When CSi11 (Pmm2) is calculated with GFN1-xTB (tight binding), the volume is 19.9 Å³/atom.

In experiments on WS2 (P63/mmc) at ambient pressure, the volume is 17.68 Å³/atom (diffraction). When hexagonal tungsten(IV) sulfide (P63/mmc) (at p = 1 GPa) is calculated with PBE+D3(BJ), the volume is 17.1 Å³/atom.

We ran rev-vdW-DF2 on GeSi3C3Sn (P3m1) (at 6 GPa) and found that its volume is 13.4 Å³/atom.

We ran DFT-PBE on TlBiSe2 (R-3m) and found that its volume is 30.6 Å³/atom.

When rhombohedral Nb2MnCoSb2 (R3m) (uniaxial strain ∥ [11-20]: -1.5%) is calculated with DFT-PBE, the volume is 17.7 Å³/atom.

When monoclinic Fe8Co5Ni3 (P2/m) (under biaxial strain of -0.8% in the (001) plane) is calculated with DFT-PBE, the volume is 11.4 Å³/atom.

When tetragonal ScHF2 (P4/mmm) is calculated with DFT-PBEsol, the volume is 15.6 Å³/atom.

When cubic CuWO3 (Pm-3m) is calculated with DFT-PBEsol, the volume is 11.5 Å³/atom.